Calculated properties

We ran PET-OMat-S (machine-learned potential) on YbPt (Pm-3m) ((111) in-plane biaxial strain of +1.2%) and found that its volume is 20.5 Å³ per atom. As measured, unstrained YbPt (Pnma) has a volume of 20.63 Å³/atom (diffraction).
We ran r2SCAN+D3(BJ)-ATM on C3H8ClNO4 (P21/c) and found that its electron effective mass is 1.20 electron masses.
We ran DFT (LDA) on TaNbAl6 (Cmmm) and found that its density of states within about 0.4 eV of the Fermi level is 0.174 states/eV per atom.
We ran EV93 on Li3SbS4 (I4/mmm) (6 GPa) (remark: doubtful: the average over energy may be far from the value at the Fermi level itself, and can even change the other way) and found that its density of states within about 0.2 eV of the Fermi level is 0.440 states/eV per atom.
When Sr2CdGeN (P21/m) (under biaxial strain of -3% in the (001) plane, other dimensions fixed) is calculated with r2SCAN+D3(BJ) (remark: doubtful), the energy relative to the unstrained cell is 19.00 meV/atom.
When Bi2SbSe4 (Imma) is calculated with PET-OMat-S (machine-learned potential) (remark: without LO-TO splitting), the highest zone-center phonon is 157 cm⁻¹.
We ran hybrid DFT (HSE06) on AuRhGeS4 (Imma) ((100) in-plane biaxial strain of -1.5%) and found that its volume is 18.0 Å³ per atom.
When Fe8Co4GaGe3 (P-43m) is calculated with DFT (PBEsol) (remark: without LO-TO splitting), the highest zone-center phonon is 307 cm⁻¹.
When ZrMoSn2S8 (C2/m) (+2.4% uniaxial strain parallel to [100]) is calculated with DFT (r2SCAN), the longest distance from Mo to its first shell of neighbours is 2.437 Å and the mean transverse strain is -0.558 %.
We ran AM05 on KBaBi (P-62m) (remark: doubtful: the gap is so narrow that the bands may be inverted) and found that its hole mass (harmonic mean over directions) is 0.148 m_e.
When Ru3Cu2Co2 (C2/m) is calculated with DFT (PBEsol), the density is 10.76 g/cm³, the mean distance to the nearest neighbour is 2.503 Å, the lattice constant a is 11.02 Å, the lattice constant b is 2.588 Å, the lattice constant c is 6.370 Å and the β of the conventional cell is 111.3 °.
We ran TASK on MgZn5STe3Se2 (Pm) and found that its calculated band gap is 2.45 eV.
We ran revTPSS on TiWSe4 (P2/m) and found that its density of states within about 0.2 eV of the Fermi level is 0.557 states/eV per atom.
We ran DFT (PBEsol) on Ga3AlN3P (Pm) and found that its formation energy is -0.57 eV per atom.
We ran DFT (r2SCAN) on Mn2FePd9 (P-3m1) and found that its density of states within about 0.4 eV of the Fermi level is 0.683 states/eV per atom, its spin polarisation near the Fermi level is -27.56 % and its largest spin moment on one atom is 4.243 μB.
When C18H22As2O4 (P-1) is calculated with HSE06+D3, the calculated band gap is 3.60 eV.
We ran DFT (PBEsol) on NaSrPbNbO6 (F-43m) (remark: without LO-TO splitting) and found that its highest zone-center phonon is 839 cm⁻¹.
We ran r2SCAN+rVV10 on Mo3Ru3AgAl (Pmm2) (+1.5% shear deformation between [010] and [001]) and found that its density of states within about 0.2 eV of the Fermi level is 0.895 states/eV per atom, its energy relative to the unstrained cell is 0.537 meV/atom and its shear stress is 0.778 GPa.
We ran DFT (r2SCAN) on Mg4TiAg5 (P4/mmm) and found that its density is 6.397 g/cm³, its mean distance to the nearest neighbour is 2.854 Å, its lattice constant a is 3.142 Å, its lattice constant c is 18.00 Å and its mean distance from the Ti site to its 12 nearest neighbours is 2.960 Å.
We ran DFT (r2SCAN) on Pt5Au (Cmmm) and found that its volume is 15.7 Å³ per atom.
When Cu4AgAl5 (P4/mmm) is calculated with DFT (LDA), the calculated band gap is 0.00 eV.
We ran r2SCAN+D3(BJ) on SbGa3Se6 (P21/m) and found that its hole mass (harmonic mean over directions) is 0.650 m_e.
We ran DFT (LDA) on ordered Si0.5Sn0.5 (I-4m2) and found that its volume is 20.6 Å³ per atom.
We ran DFT (PBEsol) on Hf3Al (Pm-3n) (on the lattice of Nb3Al) and found that its bulk modulus is 194 GPa.